First-principles data

[PET-OMAD-S (machine-learned potential)] SnCd6SeTe6 in Cm, #8 (remark: doubtful; without LO-TO splitting): top optical phonon = 143 cm-1
[r2SCAN meta-GGA] LiRhAl2 in Fm-3m, #225, on the lattice of LiRhGa2: mean distance to the nearest neighbour = 2.601 Å, mean distance from the Al site to its 8 nearest neighbours = 2.601 Å
[DFT (PBEsol)] D022 VNi3: lattice constant a = 3.480 Å, lattice constant c = 7.110 Å, density = 8.758 g/cm³, mean distance to the nearest neighbour = 2.461 Å, shortest distance from Ni to its first shell of neighbours = 2.461 Å, longest distance from Ni to its first shell of neighbours = 2.487 Å; vs experiment: a = 3.55 Å (TiAl3 type (DO22))
[DFT (PBE)] BiCrO3 in R32, #155: net moment = 0.60 μB/atom; vs experiment: BiCrO3 (C2/c): saturation moment per atom = 0.01 μB (in a saturating field, approximate weak net moment of antiferromagnet, below 120 K)
[DFT (PBE)] PtCoOSe in R3m, #160, -3.6% biaxial strain in the (10-10) plane, other dimensions held: mean distance to the nearest neighbour = 2.021 Å, shortest distance from O to its first shell of neighbours = 1.948 Å, longest distance from O to its first shell of neighbours = 2.006 Å
[LAK] SnGeSb2Te5 in Cm, #8 (remark: doubtful: it includes the strain energy of another functional's geometry): energy of formation = 0.00 eV/atom
[DFT (PBEsol)] Au2O3 in Fdd2, #43: calculated band gap = 0.90 eV
[DFT (PBE)] YSc2GaN4 in R3m, #160, R3m order with 30% unlike pairs: volume = 11.9 Å³/atom
[PBE+D3(BJ)] WSnS3Se in P3m1, #156: lowest optical phonon at the zone centre (negative if imaginary) = 30.82 cm⁻¹
[DFT (PBE)] YAl3B2N6 in P3m1, #156 (remark: doubtful: it relaxed to a cell whose proportions differ from the given one's by over 8%): energy of formation = -0.37 eV/atom
[DFT-LDA] ordered Mg0.5Zn0.5O in Fd-3m, #227: energy of formation = -2.38 eV/atom
[HSE06@PBE] ordered Zn0.5Hg0.5I2 in P-4m2, #115, -2.4% uniaxial strain along [100]: calculated smallest direct gap = 2.456 eV
[PBE+D3(BJ)] ordered Hf0.5Zr0.5S2 in C2/m, #12: calculated smallest direct gap = 0.727 eV
[DFT (PBE)] CdZnSnO4 in Pmma, #51: lowest optical phonon at the zone centre (negative if imaginary) = 46.63 cm⁻¹
[PET-OMAD-S (machine-learned potential)] ST12 Ge: volume = 20.2 Å³/atom; vs experiment: volume = 20.45 Å³/atom (diffraction)
[DFT-LDA] TaVO5 in Pm, #6 (remark: doubtful): density = 6.212 g/cm³, mean distance to the nearest neighbour = 1.814 Å, β of the conventional cell = 100.4 °